r²SCAN+SOC gives a P-for-S substitution (PS) in orthorhombic NbWSSe₃ (space group #31) (1 in 4) a DOS within ~0.4 eV of E_F of 0.399 states/eV per atom.
HISS predicts that the (1 0 0) face of orthorhombic La₃B₄ (space group #71) (7.9 Å film) (remark: doubtful: it includes the strain energy of another functional's geometry) has a γ_surf of 1.45 J m⁻².
r²SCAN predicts that a neutral O vacancy (site 2 of 4) in La2TaNbO8 (space group C2) (24-atom cell, from the pure elements) has a formation enthalpy of 6.15 eV.
MACE-MPA-0+D3(BJ) (machine-learned potential) predicts that a neutral N interstitial in YSiO (space group R-3m) (24-atom cell, from the pure elements) has a formation enthalpy of 0.07 eV.
r²SCAN predicts that a neutral Cu vacancy in Pt3Cu2 (space group R-3m) (35-atom cell, Cu-rich) has a formation enthalpy of 1.21 eV.
TM gives the (11-20) face of trigonal RbMoTeO₆ (space group #149) (8.0 Å film) a DOS within ~0.2 eV of E_F of 0.218 states/eV per atom.
r²SCAN predicts that Sc2Al3Ge2 (space group C2/m) has a formation energy from the elements of -0.53 eV per atom.
HSE predicts that a 2D form of monoclinic GeBiTe₃ (space group #11) (1 layer) (remark: doubtful: it includes the strain energy of another functional's geometry) has a formation energy from the elements of -0.07 eV per atom.
GGA-PBEsol predicts that Mg2Sc3Zr (space group P4/mmm) has a bulk elastic modulus of 56 GPa.
HSE gives monoclinic Nb₂TiC₃ (space group #12) (remark: doubtful: it includes the strain energy of another functional's geometry) a formation energy from the elements of -0.83 eV per atom.
Measurements on AlCl3 (C2/m) find a volume of 22.09 Å³/atom (diffraction). r²SCAN+D3(BJ) predicts that AlCl3 (space group R-3) has a volume per atom of 21.9 Å^3/atom.
GGA-PBEsol gives the (0 1 0) face of monoclinic CrIrNi (space group #11) (6.2 Å film) a DOS within ~0.2 eV of E_F of 1.248 states/eV per atom.